[PBE+D3(BJ)] ZnSiS3 (R3m), two-dimensional crystal, layer count 1 (remark: doubtful): work function = 6.36 eV
[PBEsol] GeSiN2O (Cm), (010) facet, 8.9 Å thick: surface energy = 1.94 J/m²
[r²SCAN] GaSb (P3m1), neutral v_Sb center, 36-atom supercell: theoretical gap between filled and empty levels = 0.000 eV
[PBE+D3(BJ)] SbBr3 (C2/m), Cl_Br center (site 2 of 2), 1-in-24 replacement: lattice constant a = 6.980 Å, lattice constant b = 12.06 Å, lattice constant c = 6.805 Å, mean distance from the doped site to its 2 nearest neighbours = 2.696 Å, change in volume per atom = -0.392 %
[PBE+D3(BJ)] Sb4SSe2Te3, neutral v_Se center (3-fold site) in a sheet, 20-atom supercell (remark: doubtful): ionization energy = 4.28 eV
[PBE] ScRu3C (Pm-3m), Hf_Sc center, Hf doping level: 12.5%: lattice constant a = 4.076 Å, mean distance from the doped site to its 12 nearest neighbours = 2.862 Å, change in volume per atom = -0.007 %
[PBEsol] Ca2Ti2MnO8 (C2/m): shortest distance between two atoms = 1.890 Å
[SevenNet-0 (machine-learned potential)] Co2NiSi6 (P-3m1): formation energy = -0.45 eV per atom
[r²SCAN+D3(BJ)] Ga2SeS (Cm): hole mass (harmonic mean over directions) = 0.403 m_e
[PET-OMat-S (machine-learned potential)] Li3Mo2AlO6 (C2/m): volume = 9.5 Å³ per atom
[PET-MAD-S 1.6+D3(BJ) (machine-learned potential)] chalcopyrite CuGaS2, (110) facet, 7.6 Å thick: surface energy = 0.73 J/m²
[PBEsol+D3(BJ)] Bi3SbTe6 (Pm), two-dimensional crystal, 2-layer-thick film: ionization energy = 4.93 eV
[PBEsol] RuNi2Al3 (Cmmm), (100) facet, 6.1 Å thick: surface energy = 2.14 J/m²
[PBEsol] Al3In3P4As2 (Cm): density = 4.106 g/cm³, mean distance to the nearest neighbour = 2.433 Å, lattice constant a = 15.05 Å, lattice constant b = 4.043 Å, lattice constant c = 9.650 Å, β of the conventional cell = 105.6 °
[PBE] LiBiF6 (R-3), neutral Li_i center, 32-atom supercell: net spin moment of the cell = 1 μB, largest spin moment on one atom = 0.209 μB
[PBE] LaAgO2 (R-3m), neutral O vacancy, 28-atom cell, from the pure elements: formation energy = 4.09 eV
[r²SCAN+D3(BJ)] W2S3Se (P3m1), I substituting for Se (site 1 of 2), 1 in 6: theoretical gap between filled and empty levels = 0.000 eV, theoretical widest gap near the Fermi level = 0.209 eV
[PBE] GaAl2PAs2 (Imm2), (010) facet, 18.0 Å thick: ionization energy = 5.25 eV
[r²SCAN] Ge3N4 (P31c), neutral v_N center (site 3 of 4), 28-atom supercell: mean outward shift of the defect site's first shell of neighbours = -0.091 Å, largest shift of a host atom = 0.221 Å
[PBEsol] orthorhombic CuSe2: lattice constant a = 4.976 Å, lattice constant b = 6.117 Å, lattice constant c = 3.731 Å, density = 6.477 g/cm³, mean distance to the nearest neighbour = 2.417 Å, shortest distance between two atoms = 2.362 Å; vs expt.: a = 5.103, b = 6.292, c = 3.812 Å (diffraction, on the paper's own axes)
[revPBE] Ti2GeO6 (C222) (remark: doubtful): hole mass (harmonic mean over directions) = 2.375 m_e
[PBEsol] Co4HfZrSi4 (C2/m), (010) facet, 5.5 Å thick: density of states within about 0.2 eV of the Fermi level = 1.015 states/eV per atom
[PET-OMat-S (machine-learned potential)] SnGeSiN4 (Pm), Bi_Ge center (site 1 of 2), 1-in-4 replacement: substitution energy = 3.97 eV
[PBEsol] ordered Ge0.2Si0.8 (R3m), neutral v_Si center (site 1 of 8), supercell of 40 atoms, under silicon-rich conditions (remark: doubtful): formation energy = 2.98 eV
[HSE06@PBE] ZrSSe (P3m1), two-dimensional crystal, layer count 1: electron affinity = 4.69 eV
[LAK] MgTe (P63mc), (10-10) surface, 11.8 Å film: theoretical smallest direct gap = 2.642 eV; vs expt.: bulk MgTe (F-43m): band gap 3.5 eV (quoted in the Experimental column of Table 1)
[LDA] GaAlS3 (C2/m), (001) facet, 6.9 Å thick: ionization energy = 6.66 eV
[PBEsol] Ga3AsSb2 (P3m1), (11-20) facet, 8.5 Å thick: ionization energy = 4.66 eV
[r²SCAN] MgF2 (P3_121), O_F center, O doping level: 16.7%: lattice constant a = 5.865 Å, lattice constant c = 6.706 Å, mean distance from the doped site to its 2 nearest neighbours = 1.954 Å, change in volume per atom = 3.587 %
[HSE06@PBE] AgAlTe2 (I-42d): theoretical band gap = 1.86 eV; vs expt.: band gap 2.2 eV (chalcopyrite)
[PBEsol] Mg2HfSiAs4 (I-4), Al_Si center, 1-in-4 replacement (remark: doubtful: the moment doesn't fit the electron count, so bands are partly filled on this k-mesh): net spin moment of the cell = 0.600 μB, largest spin moment on one atom = 0.041 μB
[r²SCAN] ordered Ge0.5Si0.5O2 (Cmmm), (100) facet, 15.3 Å thick: theoretical band gap = 3.67 eV